NaSrP [R-3m] was studied in PBEsol, where its average volume per atom equals 29.2 A^3/atom.

β-W-type Nb3In was studied in r2SCAN, where its average volume per atom equals 18.7 A^3/atom. Experimentally, Nb3In (Pm-3n) has a volume of 18.64 Å³/atom (diffraction).

wurtzite AlN was studied in SCAN+rVV10, where its average volume per atom equals 10.3 A^3/atom. In experiments on it, the volume is 10.43 Å³/atom (diffraction).

ScCo2BSi [I4mm] was studied in HSE06, where its average volume per atom equals 11.5 A^3/atom.

ordered Mg0.25Zn0.75Se0.75Te0.25 [P3m1] (+0.5% (11-20) biaxial strain) was studied in PET-OMAD-S (machine-learned potential), where its average volume per atom equals 24.9 A^3/atom.

Within vdW-DF3-opt2, Ta3W2 [R-3m] is found to have an average volume per atom of 16.9 A^3/atom.

Within HSE06, CrRh4CuGa2 [P4/mmm] (at 5 GPa) is found to have an average volume per atom of 13.0 A^3/atom.

ordered Mg0.25Hg0.75Te [P-4m2] was studied in revTPSS, where its average volume per atom equals 35.2 A^3/atom.

Within r2SCAN, Gd3ScO [Pm-3m] (+1.2% biaxial strain in the (001) plane) (remark: not the ground state) is found to have an average volume per atom of 24.8 A^3/atom.

ordered Hg0.2Cd0.8Se0.2Te0.8 [R3m] (+0.75% (0001) biaxial strain) was studied in PBEsol, where its average volume per atom equals 33.3 A^3/atom.

Y2ZnGa3Al4 [P-4m2] was studied in r2SCAN+SOC, where its average volume per atom equals 18.9 A^3/atom.

In4As2NP [Cm] was studied in LDA, where its average volume per atom equals 23.4 A^3/atom.

Within HSE12+SOC, CuSnAsTe [R3m] is found to have an average volume per atom of 27.1 A^3/atom.

Within SOGGA, In2Te [C2/m] (-4.5% biaxial strain in the (001) plane) is found to have an average volume per atom of 27.7 A^3/atom.

ordered ZnSi0.5Ge0.5Se3 [R3] was studied in rVV10, where its average volume per atom equals 23.1 A^3/atom.

Within PBEsol, ordered In0.25Al0.75N [Amm2] (-1.6% strain applied along the [100] axis) is found to have an average volume per atom of 11.6 A^3/atom.

Within r2SCAN, FePdAl2 [P4/mmm] is found to have an average volume per atom of 12.7 A^3/atom.

ScPdSn [F-43m] was studied in r2SCAN+rVV10, where its average volume per atom equals 21.3 A^3/atom.

Within HSEsol+SOC, ordered Sn0.5Ge2.5N4 [Pm] is found to have an average volume per atom of 12.7 A^3/atom.

Rb3WS4 [I-43m] was studied in HSE06, where its average volume per atom equals 32.9 A^3/atom.

SrCo2Ge2 [I4/mmm] was studied in PBEsol, where its average volume per atom equals 16.9 A^3/atom.

Within vdW-DF-cx, MgRh2NiC [P4/mmm] is found to have an average volume per atom of 12.4 A^3/atom.

ScAgGaSn [Pmmm] was studied in PBEsol, where its average volume per atom equals 18.9 A^3/atom.

diamond-cubic Ge was studied in PBEsol, where its average volume per atom equals 22.9 A^3/atom. Measurements on it find a volume of 22.64 Å³/atom (298 K, diffraction).